Simulation summary

Q: What does GW (G0W0 from HSE06) give for LaAlP2O6 in R-3m, rhombohedral (P = 5 GPa)?
A: The computed smallest direct gap is 5.266 eV.

Q: What does vdW-DF-cx give for α-divanadium pentoxide?
A: The computed smallest direct gap is 2.247 eV.
Experiment gives V2O5 (Pmmn) a smallest direct gap of 2.3 eV (powder, diffuse reflectance).

Q: What does evGW@r2SCAN give for BiSbS3 in C2/m, monoclinic (cell parameters taken from BiSbSe3)?
A: The computed smallest direct gap is 1.769 eV.

Task: estimate the GGA-PBEsol result for NaHSe (sodium hydroselenide) in P21/m, monoclinic.
Answer: computed smallest direct gap 2.345 eV

Q: What does r2SCAN+D3(BJ) give for ScInTe3 in Cmc21, orthorhombic?
A: The computed smallest direct gap is 0.852 eV.

Task: estimate the DD-r2SCANH result for ScAl3N4 in R3m, rhombohedral (-1.5% biaxial strain parallel to (11-20)).
Answer: computed smallest direct gap 5.075 eV

Q: What does evGW0@r2SCAN give for PbAg2SnS4 in I222, orthorhombic (relaxed from I222 variant 1)?
A: The computed smallest direct gap is 0.932 eV.

Task: estimate the revM06 result for MgHg4Zn3S8 in P3m1, trigonal.
Answer: computed smallest direct gap 2.978 eV

Task: estimate the GGA-PBEsol result for NaCl-type magnesium telluride.
Answer: computed smallest direct gap 2.249 eV
Measurements on MgTe (F-43m) find a band gap of 3.5 eV (quoted in the Experimental column of Table 1).

Q: What does r2SCANh give for C4H5NO3 in P212121, orthorhombic (P = 2 GPa)?
A: The computed smallest direct gap is 5.456 eV.

Q: What does rVV10 give for ZnSnN2 (zinc tin nitride) in P21/c, monoclinic (remark: doubtful: the gap is so narrow that the bands may be crossed or inverted)?
A: The computed smallest direct gap is 0.088 eV.

Task: estimate the GGA-PBEsol result for Nb2Co2SiGe in P-4m2, tetragonal (uniaxial ε_[001] = +2.4%, ε⊥ = 0).
Answer: computed smallest direct gap 1.196 eV

Task: estimate the DD-PBE0 result for Ti4Rh4Bi3As in P-43m, cubic.
Answer: computed smallest direct gap 1.020 eV and median energy of the optical transitions 2.940 eV

Task: estimate the r²SCAN result for RbPbCl3 (rubidium lead trichloride) in R-3, rhombohedral.
Answer: computed smallest direct gap 4.219 eV

Q: What does B1WC give for Ge4SeTe3 in Pm, monoclinic (P = 2 GPa) (remark: doubtful: the step to a band edge, which was taken from another method's bands, may not hold here)?
A: The computed smallest direct gap is 0.788 eV.

Q: What does HSE06 give for α-quartz silicon(IV) oxide in P3221, trigonal ([0001], [11-20] shear strain component = +1.5%)?
A: The computed smallest direct gap is 8.012 eV, the energy relative to the unstrained cell is 0.459 meV/atom and the shear stress is 0.810 GPa.
In experiments on unstrained SiO2 (P42/mnm), the optical gap is 8.75 eV (single crystal, 290 K, optical absorption threshold).

Q: What does HSE06+D3 give for C6H16B2Cl4N2 in P-1?
A: The computed smallest direct gap is 7.529 eV.

Q: What does GW (G0W0 from HSE06) give for Al3SbO7 in R3m, rhombohedral (cell parameters taken from Al3PO7)?
A: The computed smallest direct gap is 4.865 eV.

Task: estimate the GW (G0W0 from r2SCAN) result for weberite-type La3NbO7 in Pnma, orthorhombic (+2.4% biaxial strain parallel to (100)).
Answer: computed smallest direct gap 4.822 eV

Q: What does HSE06 give for SrLuAgSSe2 in Cmcm (on the lattice of SrScAgSSe2)?
A: The computed smallest direct gap is 2.659 eV.

Task: estimate the HSE06@PBE result for AgInTeS in I212121, orthorhombic (-2% axial strain in the [100] direction).
Answer: computed smallest direct gap 1.022 eV

Task: estimate the GLLB-SC result for BaPb2Te3 in P-3m1, trigonal (+0.5% biaxial strain parallel to (0001)).
Answer: computed smallest direct gap 2.296 eV

Task: estimate the SCAN+rVV10 result for InSeF in C2/m.
Answer: computed smallest direct gap 1.709 eV

Q: What does r²SCAN give for In2AlP2As in Cm, monoclinic?
A: The computed smallest direct gap is 1.392 eV.

Q: What does HSE06 give for a two-dimensional structure of InSiTe3 (both in-plane lattice constants changed by +3%)?
A: The computed smallest direct gap is 1.497 eV, the hole mass (harmonic mean over directions) is 0.389 m_e, the energy relative to the unstrained cell is 16.68 meV/atom and the mean in-plane stress, positive in tension is 1.945 N/m.

Task: estimate the HSE06 result for Bi2AlSbTe6 in Pm.
Answer: computed smallest direct gap 1.059 eV

Q: What does LDA give for PbAg2GeO4 in I222, orthorhombic (P = 4 GPa)?
A: The computed smallest direct gap is 1.118 eV.

Q: What does GW (G0W0 from HSE06) give for ilmenite-type lithium metaniobate (+2.25% axial strain in the [1-100] direction)?
A: The computed smallest direct gap is 6.313 eV.
In the lab, unstrained LiNbO3 (R3c) shows a smallest direct gap of 4.12 eV (optical absorption).

Task: estimate the TASK result for LiAgIn2Se4 in I-4, tetragonal (-1% biaxial strain parallel to (100)).
Answer: computed smallest direct gap 2.042 eV

Q: What does HSE06 give for Mg2C (magnesium methanide) in Fm-3m, cubic (-2.25% biaxial strain in (001), no Poisson relaxation)?
A: The computed smallest direct gap is 2.659 eV, the hole mass (harmonic mean over directions) is 0.643 m_e, the energy relative to the unstrained cell is 13.33 meV/atom and the mean in-plane stress, positive in tension is -7.522 GPa.

Task: estimate the HSE12 result for ScTaN2O in P4mm.
Answer: computed smallest direct gap 3.030 eV

Task: estimate the rev-vdW-DF2 result for W2CrSe4Te2 in P3m1, trigonal (P = 8 GPa).
Answer: computed smallest direct gap 0.797 eV